Crystal & Space group & System & experiment & Theory & Remark & Result \\
\hline
CrF₂ & P2₁/c & uniaxial strain ∥ [100]: +0.75% & unstrained CrF2 (P21/c): volume 12.96 Å³/atom (diffraction) & SevenNet-0+D3(BJ) (machine-learned potential) & doubtful: it relaxed to a cell whose proportions differ from the given one's by over 8% & volume 13 Å³ per atom \\
La₂IrIn₈ & P4/mmm & (001) in-plane biaxial strain of +1.2% & - & PBEsol & - & density of states within about 0.4 eV of the Fermi level 0.412 states/eV per atom; energy relative to the unstrained cell 2.487 meV/atom; mean in-plane stress, positive in tension 1.537 GPa \\
HgZnSTe & R3m & - & - & revPBE+D3(BJ) & - & formation energy -0.3 eV per atom \\
zinc-blende CdTe & - & (001) in-plane biaxial strain of -1% & unstrained CdTe (F-43m): volume 34.01 Å³/atom (diffraction) & Stillinger-Weber (force field) & - & volume 34 Å³ per atom \\